Calculated properties

| Formula | Symmetry | System | experiment | Functional | Result |
|---|---|---|---|---|---|
| InMnP | P4/nmm, No. 129 | - | - | r2SCAN | theoretical density 6.936 g cm⁻³; average nearest-neighbor distance 2.455 angstrom; lattice parameter a 4.000 angstrom; c-axis lattice parameter 6.007 angstrom; mean bond length between the In site and its 9 nearest neighbours 2.949 angstrom |
| Cd₆MgO₇ | Imm2, No. 44 | - | - | r2SCAN | theoretical density 6.176 g cm⁻³; average nearest-neighbor distance 2.127 angstrom; lattice parameter a 3.507 angstrom; b lattice parameter 24.94 angstrom; c-axis lattice parameter 4.983 angstrom; avg. distance from Cd to its 4 NNs 2.194 angstrom |
| As₂Sc₃Zr | P4̄m2, No. 115 | - | - | r2SCAN | theoretical density 5.195 g cm⁻³; average nearest-neighbor distance 2.783 angstrom; lattice parameter a 4.012 angstrom; c-axis lattice parameter 7.466 angstrom; mean bond length between the As site and its 9 nearest neighbours 2.873 angstrom |
| HfOSc₂Ta | P4/mmm, No. 123 | - | - | r2SCAN | theoretical density 8.983 g cm⁻³; average nearest-neighbor distance 2.376 angstrom; lattice parameter a 4.356 angstrom; mean bond length between the Ta site and its 12 nearest neighbours 3.122 angstrom |
| Ge₄Mn | Im3̄m, No. 229 | - | - | r2SCAN | theoretical density 6.125 g cm⁻³; average nearest-neighbor distance 2.478 angstrom; lattice parameter a 5.722 angstrom; mean bond length between the Ge site and its 2 nearest neighbours 2.478 angstrom |
| Ta₃Ti₂ | I4/mmm, No. 139 | - | - | r2SCAN | theoretical density 12.05 g cm⁻³; average nearest-neighbor distance 2.825 angstrom; lattice parameter a 3.322 angstrom; c-axis lattice parameter 15.94 angstrom; mean bond length between the Ti site and its 8 nearest neighbours 2.846 angstrom |
| Ta₂V | P4/nmm, No. 129 | - | - | r2SCAN | theoretical density 13.80 g cm⁻³; average nearest-neighbor distance 2.745 angstrom; lattice parameter a 3.209 angstrom; c-axis lattice parameter 9.643 angstrom; mean bond length between the V site and its 14 nearest neighbours 2.903 angstrom |
| AsCdPSi | I2₁2₁2₁, No. 24 | - | - | r2SCAN | theoretical density 4.538 g cm⁻³; average nearest-neighbor distance 2.367 angstrom; lattice parameter a 5.762 angstrom; b lattice parameter 5.844 angstrom; c-axis lattice parameter 10.71 angstrom; mean bond length between the Cd site and its 4 nearest neighbours 2.610 angstrom |
| Ag₆Ca₃MgSc₂ | I4mm, No. 107 | - | - | r2SCAN | theoretical density 5.521 g cm⁻³; average nearest-neighbor distance 2.982 angstrom; lattice parameter a 4.985 angstrom; c-axis lattice parameter 21.34 angstrom; avg. distance from Ca to its 14 NNs 3.333 angstrom; avg. distance from Mg to its 14 NNs 3.251 angstrom |
| Ta₄W₃ | I4/mmm, No. 139 | - | - | PBEsol | theoretical density 18.15 g cm⁻³; average nearest-neighbor distance 2.771 angstrom; lattice parameter a 3.216 angstrom; c-axis lattice parameter 22.57 angstrom; mean bond length between the W site and its 8 nearest neighbours 2.777 angstrom |
| Br₃H₃Hf₃S₂Te | Cm, No. 8 | - | - | r²SCAN+D3(BJ) | theoretical density 7.012 g cm⁻³; average nearest-neighbor distance 2.363 angstrom; lattice parameter a 6.159 angstrom; b lattice parameter 10.67 angstrom; c-axis lattice parameter 7.270 angstrom; conventional unit cell angle β 105.9 deg |
| SSiY₂ | R3̄m, No. 166 | - | - | PBEsol | theoretical density 4.436 g cm⁻³; average nearest-neighbor distance 2.811 angstrom; lattice parameter a 3.956 angstrom; c-axis lattice parameter 19.72 angstrom; mean bond length between the Si site and its 6 nearest neighbours 2.819 angstrom |
| Br₆In₂LaNa | R3, No. 146 | - | - | r2SCAN | theoretical density 3.926 g cm⁻³; average nearest-neighbor distance 3.003 angstrom; lattice parameter a 8.036 angstrom; c-axis lattice parameter 19.76 angstrom; mean bond length between the Br site and its 4 nearest neighbours 3.150 angstrom |
| AlGaIn₂P₄ | Cm, No. 8 | - | - | r2SCAN | theoretical density 4.063 g cm⁻³; average nearest-neighbor distance 2.411 angstrom; lattice parameter a 13.37 angstrom; b lattice parameter 4.019 angstrom; c-axis lattice parameter 6.956 angstrom; conventional unit cell angle β 100.0 deg |
| CsNaO₄Os | I4̄, No. 82 | - | - | HSE06 | theoretical density 4.054 g cm⁻³; average nearest-neighbor distance 2.052 angstrom; lattice parameter a 6.437 angstrom; c-axis lattice parameter 8.110 angstrom; mean bond length between the Cs site and its 8 nearest neighbours 3.242 angstrom |
| rock-salt tantalum carbide | - | under biaxial strain of -1.6% in the (110) plane | unstrained TaC (Fm-3m): density 14.48 g/cm³ (theoretical density) | r2SCAN | theoretical density 14.73 g cm⁻³; average nearest-neighbor distance 2.195 angstrom; d_min(C–first shell) 2.195 angstrom; largest C–ligand distance in the first coordination shell 2.226 angstrom; strain along the (110) plane normal 1.121 % |
| Ca₂HgO₃ | R3̄m, No. 166 | - | - | r2SCAN | theoretical density 5.735 g cm⁻³; average nearest-neighbor distance 2.166 angstrom; lattice parameter a 3.491 angstrom; c-axis lattice parameter 27.06 angstrom; mean bond length between the Ca site and its 6 nearest neighbours 2.385 angstrom |
| AsEr₂O₂ | I4/mmm, No. 139 | - | - | PBEsol | theoretical density 8.516 g cm⁻³; average nearest-neighbor distance 2.401 angstrom; lattice parameter a 3.688 angstrom; c-axis lattice parameter 12.65 angstrom; mean bond length between the Er site and its 4 nearest neighbours 2.179 angstrom |
| Al₃GaN₂Sb₂ | P3m1, No. 156 | - | - | r2SCAN | theoretical density 4.853 g cm⁻³; average nearest-neighbor distance 2.235 angstrom; lattice parameter a 3.122 angstrom; mean bond length between the Sb site and its 4 nearest neighbours 3.033 angstrom |
| Na2PtIBr5 | P1 | - | - | r²SCAN+D3(BJ) | theoretical density 4.901 g cm⁻³; average nearest-neighbor distance 2.606 angstrom; lattice parameter a 7.084 angstrom; b lattice parameter 7.122 angstrom; c-axis lattice parameter 7.185 angstrom; mean nearest-neighbour (NN) separation for iodine 2.651 angstrom |
| InNY₃ | Pm3̄m, No. 221 | - | - | PBEsol | theoretical density 6.088 g cm⁻³; average nearest-neighbor distance 2.577 angstrom; lattice parameter a 4.761 angstrom; mean bond length between the Y site and its 2 nearest neighbours 2.380 angstrom |
| Bi₂Ge₂Se₃Te₃ | Cm, No. 8 | - | - | r²SCAN+D3(BJ) | theoretical density 6.283 g cm⁻³; average nearest-neighbor distance 2.557 angstrom; lattice parameter a 7.101 angstrom; b lattice parameter 12.28 angstrom; c-axis lattice parameter 7.175 angstrom; conventional unit cell angle β 91.40 deg |
| PtSi₃Sr | I4mm, No. 107 | - | a = 4.313 Å (X-ray powder diffraction) | r2SCAN | theoretical density 6.588 g cm⁻³; average nearest-neighbor distance 2.594 angstrom; lattice parameter a 4.326 angstrom; c-axis lattice parameter 9.885 angstrom; mean bond length between the Pt site and its 5 nearest neighbours 2.435 angstrom |
| Mg₂STe₄Zn₃ | R3m, No. 160 | - | - | HSE06 | theoretical density 4.533 g cm⁻³; average nearest-neighbor distance 2.608 angstrom; lattice parameter a 4.326 angstrom; c-axis lattice parameter 53.38 angstrom; mean bond length between the Zn site and its 4 nearest neighbours 2.633 angstrom |